{"formula": "Pb9Cd3Se4S2Te6", "sg": "C2/m", "xc": "r²SCAN", "atomic volume [Å³/atom]": 29.9}
{"formula": "Li6VBr2Cl6", "sg": "Fm-3m", "xc": "PET-OMat-S (machine-learned potential)", "atomic volume [Å³/atom]": 19.6}
{"formula": "In4Ga3AlN8", "sg": "Pm", "xc": "LDA", "atomic volume [Å³/atom]": 13.0}
{"formula": "GeGaSbTe4", "sg": "R3m", "xc": "rVV10", "atomic volume [Å³/atom]": 30.1}
{"formula": "Pd6Si2Ge", "sg": "P-6", "xc": "PET-OMat-S (machine-learned potential)", "atomic volume [Å³/atom]": 14.7}
{"formula": "Cu2InAlO4", "sg": "P-3m1", "xc": "SevenNet-l3i5 (machine-learned potential)", "atomic volume [Å³/atom]": 12.1}
{"formula": "YInGa4Al2N8", "sg": "Pm", "xc": "PET-MAD-S 1.6+D3(BJ) (machine-learned potential)", "atomic volume [Å³/atom]": 12.3}
{"formula": "GaP (gallium monophosphide)", "xc": "PET-MAD-S 1.6 (machine-learned potential)", "atomic volume [Å³/atom]": 20.2, "observed": "volume = 20.24 Å³/atom (diffraction)"}
{"formula": "ScAl2GaO6", "sg": "R3", "xc": "SevenNet-0+D3(BJ) (machine-learned potential)", "atomic volume [Å³/atom]": 9.6}
{"formula": "Ti3GeO8", "sg": "P3m1", "xc": "WC", "atomic volume [Å³/atom]": 23.6}
{"formula": "In5GaAs6", "sg": "Cm", "xc": "GGA-PBE", "atomic volume [Å³/atom]": 28.6}
{"formula": "Al3GaAs3Sb", "sg": "Pm", "xc": "r²SCAN", "atomic volume [Å³/atom]": 24.4}